tetragonal Mg2NbZn3 (#123)
functional: r²SCAN+SOC
V/N: 17 Å³/atom

monoclinic ordered In0.5Al0.5S0.5Te0.5 (#6), (001)-plane biaxial strain: +1%
functional: DFT-PBEsol
min. optical phonon freq. at Γ (imag. as negative): 38.82 cm^-1
one-third of the trace of the high-frequency dielectric tensor: 12.91
directionally averaged long-wavelength refractive index: 3.592

trigonal ordered W0.5Mo0.5SiC2 (#156), +1% axial strain in the [0001] direction
functional: HISS
DOS within ~0.2 eV of EF: 0.223 states/eV per atom
strain energy: 1.733 meV atom⁻¹
uniaxial normal stress (compression negative): 5.020 GPa

monoclinic Pb5Se6Zn (#12)
functional: DFT (LDA)
V/N: 26 Å³/atom

orthorhombic MoPt5 (#65)
functional: DFT-PBEsol
DOS within ~0.2 eV of EF: 1.089 states/eV per atom
shear modulus (VRH average): 105.7 GPa
Young's modulus E in the Hill approximation: 282.7 GPa
VRH Poisson's ratio: 0.337
longitudinal wave speed cL in a polycrystal: 4.666 km s⁻¹
S-wave velocity of the polycrystalline material: 2.313 km s⁻¹

MgPb2I6 (C2/m)
functional: DFT (LDA)
hole effective mass mh* harmonically averaged over directions: 0.710 m0

trigonal AsCaMg2P (#156)
functional: HSE12s
computed Eg^dir: 2.817 eV

Heusler MnRu2Sn
functional: DFT (LDA)
remark: not the ground state
DOS within ~0.2 eV of EF: 0.727 states/eV per atom
mean magnitude of the group velocity on the Fermi surface: 2.739 10⁵ m/s
spin polarisation in the vicinity of the Fermi level: 91.34 %
maximum atom-resolved spin moment: 2.893 μ_B
lab value: ordered moment = 3.4 μB (for Mn, 15 K, neutron powder diffraction)

rhombohedral ordered Mg0.5Hg0.5O (#166), under 16 GPa
functional: DFT-HSE06
V/N: 12 Å³/atom

AlAsO4 (P2/c)
functional: RPA@r²SCAN
formation energy per atom: -2.3 eV per atom
lab value: AlAsO4 (P3121): formation enthalpy = -1431.1 kJ/mol, or -2.4721 eV/atom (298.15 K)

orthorhombic GePt3Si2TiZr2 (#44)
functional: DFT-r2SCAN
computed Eg^dir: 1.573 eV

wurtsalt N2ZnZr, under 2.5 GPa
functional: PET-MAD-S 1.6+D3(BJ) (machine-learned potential)
V/N: 12 Å³/atom

trigonal AlC2Hf2Zr3 (#156)
functional: DFT-HSE06
remark: doubtful: it includes the strain energy of another functional's geometry
formation energy per atom: -0.7 eV per atom

rhombohedral CdInSbSe (#160)
functional: TPSSh
computed band gap Eg: 0.3 eV

tetragonal CaCuP2Pd (#119)
functional: PET-OMat-S (machine-learned potential)
formation energy per atom: -0.7 eV per atom

monoclinic CdSe6Sn5 (#12)
functional: DFT-r2SCAN
⟨d⟩ from the Cd site to its 6 NNs: 2.894 angstrom

hexagonal La2O6ScY (#187)
functional: vdW-DF3-opt2
conduction-band effective mass: 0.55 m0

AuAgIn4 (P4/mmm)
functional: LAK
remark: doubtful: it includes the strain energy of another functional's geometry
formation energy per atom: -0.1 eV per atom

TiAl2 (P6222)
functional: DFT-HSE06
V/N: 17 Å³/atom
lab value: TiAl2 (Cmmm): volume = 16.09 Å³/atom (diffraction)

tetragonal Co2GaY3 (#123), (001)-plane biaxial strain: -2.25%
functional: HSE03
V/N: 21 Å³/atom

rhombohedral CsKLiSb (#160)
functional: SCAN+rVV10
remark: doubtful
hole effective mass mh* harmonically averaged over directions: 0.840 m0

orthorhombic GaNi4Y (#65), using the YNi4Si cell parameters
functional: DFT-HSE06
min. optical phonon freq. at Γ (imag. as negative): 107.8 cm^-1

monoclinic Cl2I4Rb2Zr (#12)
functional: r²SCAN+SOC
computed Eg^dir: 2.179 eV

monoclinic GaN2Y (#10)
functional: DFT-r2SCAN
conduction-band effective mass: 0.16 m0